Simulation summary

Sn₂Al₃RuY₃ (P-62m, #189) was studied in DFT (r2SCAN), where its near-Fermi-level density of states (DOS, window half-width ≈ 0.2 eV) equals 0.292 states/eV per atom.
SnBe₂SiSb₄ (I-4, #82) was studied in DFT (PBEsol), where its elastic constant C44 equals 42.16 GPa, its highest Γ-point phonon frequency of the simulation cell equals 520.0 cm-1, its ν_VRH equals 0.245, its polycrystalline longitudinal sound velocity equals 4.436 km s⁻¹, its transverse acoustic velocity v_T in polycrystalline form equals 2.576 km s⁻¹ and its Debye temperature from elastic wave velocities equals 287.5 K.
Within DFT (PBEsol), the (1 0 1) surface plane of ordered Ba₂.₅Ca₀.₅Mg₂ (P4/mmm, #123) (12.7 Å thick layer) is found to have a calculated bandgap of 0.00 eV.
A Ga-on-Ge substitution in wurtzite-derived MgGeN₂ (1/8 substitution) was studied in DFT (r2SCAN), where its calculated widest band gap in the vicinity of the Fermi level equals 3.119 eV and its calculated occupied-unoccupied gap equals 0.000 eV. As measured, MgGeN2 (Pna21) has a band gap of 4.28 eV (film, optical transmittance).
Within DFT (PBEsol), a neutral Ca-on-Pt antisite in CaPt4P2 (P42/mnm) (28-atom cell, from the pure elements) is found to have a defect formation energy of -0.37 eV.
Within rVV10, neutral antisite Ga on the Al sublattice in AlGa₃Se₂S₂ (P3m1, #156) (32-atom cell, chemical potentials of the pure elements) is found to have a defect formation energy of 0.52 eV.
A La-on-U substitution (next to 2 Fe and 12 Si) in Fe₂U₃Si₇ (P2/m, #10) (1/6 substitution) was studied in DFT (r2SCAN) (remark: doubtful: it includes the strain energy of another functional's geometry), where its substitution energy E_sub equals 0.87 eV.
A Li-on-In substitution in 2H-InAs (1/18 substitution) was studied in hybrid DFT (HSE06) (remark: doubtful: it includes the strain energy of another functional's geometry), where its substitution energy E_sub equals 1.67 eV.
Within DFT (r2SCAN), a B-on-C substitution (next to 2 Hf and 4 Ta) in Ta₄HfC₅ (I4/m, #87) (1/15 substitution) is found to have a substitution energy E_sub of 0.40 eV.
The (0 0 1) surface plane of TcRb₂Br₂I₄ (C2/m, #12) (18.9 Å thick layer) was studied in r²SCAN+SOC, where its near-Fermi-level density of states (DOS, window half-width ≈ 0.2 eV) equals 1.189 states/eV per atom.
Within DFT (r2SCAN), the (0 1 0) surface plane of In₃AuSr₂ (Cm, #8) (4.9 Å thick layer) is found to have a work function Φ of 3.33 eV.
Pt₂Co₃Fe₃ (Fmmm, #69) was studied in EAM (force field), where its VRH shear modulus G equals 44.32 GPa, its E_VRH equals 122.8 GPa, its ν_VRH equals 0.385, its polycrystalline longitudinal sound velocity equals 4.296 km s⁻¹, its transverse acoustic velocity v_T in polycrystalline form equals 1.857 km s⁻¹ and its Debye temperature from elastic wave velocities equals 273.8 K.